Calculated properties

TaSSe (space group P-6m2), at p = 1 GPa; PBE+D3(BJ); electronic density of states near the Fermi level (within about 0.2 eV) 0.791 states/eV per atom
Ni3CoGeSi3 (space group Pm), -2.4% biaxial strain parallel to (001); LDA; first-shell Si bond distance (max.) 2.646 Å; out-of-plane strain ε_⊥ for the (001) orientation 2.502 %
NbTaY2O8 (space group P2); PBE; electron band mass 3.70 m0
RbF (rubidium fluoride) (space group Fm-3m), uniaxially strained by +1% along [110]; LDA; mass density 4.233 g/cm^3; avg. NN distance r_NN 2.732 Å; minimum first-shell coordination distance d_min of F 2.732 Å; first-shell F bond distance (max.) 2.739 Å; average lateral strain -0.351 % [measured: unstrained RbF (NaCl structure, Fm-3m): density 3.844 g/cm³ (298 K, X-ray density, X-ray diffraction)]
titanium dioxide-II, uniaxially strained by +1% along [001]; LDA; volume 10.0 Å3/atom [measured: unstrained TiO2 (P42/mnm): volume 10.41 Å³/atom (diffraction)]
Au3RbSe2 (space group P-3m1); PBEsol; cell parameter a 6.012 Å; unit-cell parameter c 5.372 Å; mass density 8.238 g/cm^3; avg. NN distance r_NN 2.648 Å; minimum first-shell coordination distance d_min of Se 2.458 Å; first-shell Se bond distance (max.) 2.458 Å [measured: a = 6.112 Å (single crystal, single-crystal diffraction)]
Al3CuNi2 (space group Pm); EAM (force field) (remark: doubtful: it relaxed to a cell whose proportions differ from the given one's by over 8%; without LO-TO splitting); ω_max(Γ) 336 cm⁻¹
Sn2GeSiN4 (space group Pc), on the lattice of Zn2GeSiN4; PBEsol; avg. NN distance r_NN 1.794 Å; mean bond length between the Sn site and its 4 nearest neighbours 2.201 Å
AgNaO4 (space group P2/m); PBE+D3(BJ) (remark: doubtful: it includes the strain energy of another functional's geometry); formation energy -0.41 eV per atom
HfTiCrN3 (space group Imm2), +1% biaxial strain parallel to (001); PBEsol; first-shell Hf bond distance (max.) 2.204 Å; out-of-plane strain ε_⊥ for the (001) orientation -0.763 %
GeSi2O6 (space group C2), (001) biaxial strain, ε_∥ = +2.4%, ε_⊥ = 0; rigid-ion Morse (force field); strain-induced change in total energy 3.552 meV atom⁻¹; direction-averaged in-plane stress σ_ip (positive for tension) 1.627 GPa
AlCuRu (space group F-43m); PET-OMat-S (machine-learned potential) (remark: without LO-TO splitting); ω_max(Γ) 280 cm⁻¹
cubic Laves phase Co2Hf, nonmagnetic calculation; PBEsol; electronic density of states near the Fermi level (within about 0.2 eV) 1.423 states/eV per atom
layered alpha-lithium aluminate; HSE06@PBE; calculated bandgap 8.32 eV
Zn6HgCdS8 (space group P3m1); PBE+D3(BJ); directional harmonic mean hole mass ⟨1/m_h*⟩⁻¹ 0.480 m0
HfZrTa2Si4 (space group Pmm2); MACE-MPA-0 (machine-learned potential); volume 16.8 Å3/atom
CoNi3Ge2Si2 (space group Pm), -1.2% biaxial strain in the (001) plane; PBEsol (remark: doubtful: the differences between the cells may be largely numerical noise or rounding); electronic density of states near the Fermi level (within about 0.2 eV) 0.283 states/eV per atom
Sn2Ge5Si (space group P3m1), +1.12% shear strain between [11-20] and [1-100]; PBEsol; calculated bandgap 0.00 eV
HgBa2B2O6 (space group R-3m), at p = 8 GPa; BLYP; calculated bandgap 1.91 eV
Al5InGa2Sb2As6 (space group Pm); PBE+D4 (remark: doubtful: it includes the strain energy of another functional's geometry); formation energy -0.26 eV per atom
Ti3GeO8 (space group Cm); GFN1-xTB (tight binding) (remark: doubtful: it relaxed to a cell whose proportions differ from the given one's by over 8%); electron band mass 1.61 m0
Sn2CuBi2Pd3 (space group Pmm2); PBEsol; mass density 10.43 g/cm^3; avg. NN distance r_NN 2.694 Å; cell parameter a 4.045 Å; lattice constant b 6.833 Å; unit-cell parameter c 5.980 Å; mean bond length between the Bi site and its 12 nearest neighbours 3.236 Å
InGa (space group I-4m2); PBE; mass density 6.376 g/cm^3; avg. NN distance r_NN 2.921 Å; cell parameter a 5.645 Å; unit-cell parameter c 3.017 Å; mean bond length between the In site and its 6 nearest neighbours 2.953 Å
Co7Rh (space group C2/m), uniaxially strained by -2% along [001]; PET-OMat-S (machine-learned potential); volume 11.3 Å3/atom